Q: What does r²SCAN give for NpAgCsS3 in Cmcm, #63?
A: The total magnetic moment per atom is 0.50 μB/atom.

Q: What does r²SCAN give for SrCuGe2O6 in P-1?
A: The calculated density is 4.51 g/cm3, the energy relative to the most stable decomposition products is 53 meV/atom and the E_coh per atom is 4.96 eV atom⁻¹.

Q: What does r2SCAN+D4 give for La(OH)3·H2O in Pm, #6?
A: The energy relative to the most stable decomposition products is 47 meV/atom.

Task: estimate the r2SCAN+rVV10 result for KInSe2 in R-3m.
Answer: volume 26.9 Å^3/atom
In the lab, KInSe2 (C2/c) shows a volume of 31.17 Å³/atom (diffraction).

Task: estimate the GGA-PBE result for CuKTe in P63/mmc, #194.
Answer: calculated density 4.30 g/cm3, energy relative to the most stable decomposition products -22 meV/atom and E_coh per atom 2.87 eV atom⁻¹

Q: What does GGA-PBEsol give for Chevrel-phase Mo6LiSe8?
A: The volume is 19.6 Å^3/atom.

Q: What does r²SCAN give for Ba5Zn5Tl in P-6m2?
A: The volume is 31.9 Å^3/atom.

Task: estimate the r²SCAN result for CuCN in P63mc, #186.
Answer: formation energy per atom 0.42 eV atom⁻¹
Measurements on CuCN (monoclinic) find a formation enthalpy of 98 kJ/mol.

Task: estimate the r²SCAN result for γ-MnO(OH) in P21/c.
Answer: bulk modulus 108 GPa
Measurements on it find a bulk modulus of 91 GPa (powder, high-pressure X-ray diffraction to 10.1 GPa).

Q: What does HSEsol give for vacancy-ordered double perovskite PdK2Cl6 in Fm-3m, #225?
A: The total magnetic moment per atom is 0.00 μB/atom.

Task: estimate the GGA-PBE result for TiS2 in P-3m1, #164.
Answer: calculated density 2.79 g/cm3, energy relative to the most stable decomposition products -25 meV/atom, E_coh per atom 5.10 eV atom⁻¹ and DOS at EF 0.07 per eV per atom
When it is measured, the density is 3.24 g/cm³ and the cohesive energy is 4.94 eV per atom (heats of formation).

Q: What does GGA-PBE give for NiS2 in Pbca, #61?
A: The formation energy per atom is -0.27 eV atom⁻¹.
As measured, NiS2 (Pa-3) has a formation enthalpy of -34 kcal/mol (298 K).

Task: estimate the r2SCAN+U+rVV10 result for KVCl3 in Pnma.
Answer: formation energy per atom -1.88 eV atom⁻¹
Experiment gives KVCl3 (phase not stated) a formation enthalpy of -235.1 kcal/mol.

Task: estimate the HSE result for WSrBa2O6 in Fm-3m, #225.
Answer: calculated E_gap 4.24 eV

Task: estimate the r2SCAN+D4 result for PtS2 in P21/c, #14.
Answer: calculated density 7.22 g/cm3
Experiment gives PtS2 (hexagonal, P-3m1) a density of 7.66 g/cm³ (powder).

Q: What does r2SCAN+rVV10 give for VMn2NiO6 in R3, #146?
A: The largest site-resolved magnetic moment is 3.35 μB, the μ_0M_s is 0.85 T, the modulus of the electron spin polarization P(EF) is 100 % and the ferromagnetic stabilization energy relative to the lowest competing magnetic order is -47 meV per magnetic atom.

Task: estimate the r²SCAN result for TiLa3As5 in P63/mcm, #193.
Answer: volume 23.4 Å^3/atom

Task: estimate the r²SCAN result for InLuS2 in R-3m, #166.
Answer: volume 24.6 Å^3/atom

Task: estimate the HSE result for Ga2BaTe4 in P4/nbm, #125.
Answer: calculated E_gap 1.15 eV

Task: estimate the r2SCAN+D4 with independent particles and HSE06's gap result for Au4BrCl3 in Pmm2, #25 (gap: HSE06, wavelength: 589, thickness: 500).
Answer: independent-particle electronic dielectric constant 5.13

Q: What does r²SCAN give for W5Ta3B7 in Amm2, #38?
A: The bulk modulus is 327 GPa.

Q: What does r²SCAN give for V2SbO6 in P42/mnm, #136?
A: The total magnetic moment per atom is 0.33 μB/atom.

Q: What does GGA-PBE give for GaNiFe2 in F-43m, #216?
A: The largest site-resolved magnetic moment is 2.64 μB, the μ_0M_s is 1.19 T, the modulus of the electron spin polarization P(EF) is 6 % and the ferromagnetic stabilization energy relative to the lowest competing magnetic order is 82 meV per magnetic atom.
As measured, GaNiFe2 (F-43m) has a saturation moment per atom of 1.222 μB (inverse Heusler, Hg2CuTi type, SQUID magnetometry).

Q: What does r2SCAN+D4 give for LuI3 in R-3, #148?
A: The calculated density is 5.52 g/cm3 and the energy relative to the most stable decomposition products is -344 meV/atom.
Experimentally, LuI3 (R-3) has a density of 5.68 g/cm³.

Q: What does r²SCAN give for NbSeBr in P-1?
A: The volume is 25.5 Å^3/atom.

Task: estimate the r²SCAN result for TaRbAs2 in R-3m, #166.
Answer: shear modulus 31 GPa and Young's modulus 79 GPa

Q: What does GGA-PBE give for MoNbZrB6 in R-3m, #166?
A: The volume is 9.6 Å^3/atom.

Task: estimate the r2SCAN+U result for NbCrO4 in Imma, #74.
Answer: total magnetic moment per atom 0.00 μB/atom

Q: What does r²SCAN give for CuAgLi2F6 in R-3, #148?
A: The largest site-resolved magnetic moment is 1.09 μB, the μ_0M_s is 0.00 T and the ferromagnetic stabilization energy relative to the lowest competing magnetic order is -9 meV per magnetic atom.

Q: What does HSE give for CaGa2O(BO3)2 in Ama2?
A: The formation energy per atom is -2.45 eV atom⁻¹.

Task: estimate the r2SCAN+rVV10 result for Zn3SiAs2Te2 in P-4m2, #115.
Answer: volume 24.5 Å^3/atom

Q: What does r2SCAN+rVV10 give for AlBaGe in P-6m2, #187?
A: The calculated density is 4.67 g/cm3, the E_coh per atom is 3.93 eV atom⁻¹ and the DOS at EF is 0.461 per eV per atom.